## full-Heusler MnCo2Ge, (001) biaxial strain, ε = +3%
HSE06 hybrid DFT results
calculated energy gap: 0.00 eV
expt.: unstrained MnCo2Ge (L21 Heusler, Fm-3m): band gap 0 eV (metallic, no gap)

## wolframite-type NiMoO4 in P2/c, at 10 GPa
PBEsol+DMFT results
calculated energy gap: 2.48 eV
expt.: NiMoO4 (P2/c) at ambient pressure: band gap 1.7 eV (polycrystal, 295 K, optical reflectance edge)

## CaAs4 in P2_1/c
PET-OMAD-S+D3(BJ) (machine-learned potential) results
average volume per atom: 25.3 Å^3/atom

## Pt3AgCu2Al2 in Pmmm
rMGGAC results
D(E) averaged from about 0.2 eV below to about 0.2 eV above EF: 0.226 states/eV per atom

## TiIr4Al3 in P4/mmm
PET-OMat-S (machine-learned potential) results
average volume per atom: 14.2 Å^3/atom

## Sr2ZnGeN in P2_1/m
HSE12s results
D(E) averaged from about 0.2 eV below to about 0.2 eV above EF: 0.405 states/eV per atom

## Ti3MoCu3 in R3m, at 3 GPa
DFT (PBEsol) results
average volume per atom: 14.0 Å^3/atom

## BaSrGeAs2 in P2_1, (001) biaxial strain, ε = +1.5%
r2SCAN meta-GGA results
longest Ba–neighbour distance in the first coordination sphere: 3.847 Å
lattice strain Δd/d0 of the (001) planes: -0.639 %

## MgCdZn4Se6 in Cm
r2SCAN meta-GGA results
average volume per atom: 24.3 Å^3/atom

## Ta2CoIrSi2 in P-4m2
mBJ results
calculated energy gap: 1.05 eV

## TiMoCo6 in P4/mmm, P4/mmm configuration, 67% heteroatomic pairs
r2SCAN meta-GGA results
average volume per atom: 11.1 Å^3/atom

## Mg2HfZrN4 in P2/m
HSE06 hybrid DFT results
ΔHf: -1.50 eV per atom